DFT results

YCoFeSiGe (No. 31), 2/2 superlattice
functional: r2SCAN
energy of formation: -0.6 eV/atom

CuCNSe (No. 186)
functional: r²SCAN-L
mean electron mass: 0.55 m_e

Ti3Nb3Si2 (No. 11), 2/2 superlattice
functional: r2SCAN
energy of formation: -0.4 eV/atom

MoCr5AlGa (No. 115), 2/2 superlattice
functional: LAK
remark: doubtful: it includes the strain energy of another functional's geometry
energy of formation: 0.3 eV/atom

Sn2CdGeSeSTe2 (Pm), 1 + 1 superlattice
functional: r²SCAN+rVV10
volume: 28 Å³/atom

delafossite silver indium oxide
functional: PBEsol
energy of formation: -1.1 eV/atom

magnesium silicon nitride (No. 8)
functional: AK13
calculated band gap: 3.5 eV
measured: MgSiN2 (wurtzite-type superstructure, orthorhombic, Pna21): band gap = 5.6 eV (powder, X-ray absorption and emission spectroscopy)

Ta2Pd (No. 129)
functional: AM05
remark: doubtful: it includes the strain energy of another functional's geometry
energy of formation: -0.3 eV/atom

ZrSnO4 (No. 65), 1/1 superlattice
functional: PBEsol
hole mass (harmonic mean over directions): 1.696 m_e

W2Co5Ir5 (No. 47), 1/1 superlattice
functional: PBEsol
density: 17.70 g/cm³
mean distance to the nearest neighbour: 2.579 Å
lattice constant a: 3.648 Å
lattice constant b: 3.757 Å
lattice constant c: 11.11 Å
mean distance from Ir to its 12 nearest neighbours: 2.625 Å

Ti2W4MnCo (No. 11), 2/2 superlattice
functional: PBEsol
mean distance from Mn to its 8 nearest neighbours: 2.606 Å
mean distance from Co to its 8 nearest neighbours: 2.623 Å

full-Heusler MnCo2Ge
functional: r2SCAN
energy of formation: -0.3 eV/atom
measured: formation enthalpy = -127 kJ/mol, or -0.328 eV per atom (give or take 0.031, at 298 K, by direct synthesis calorimetry)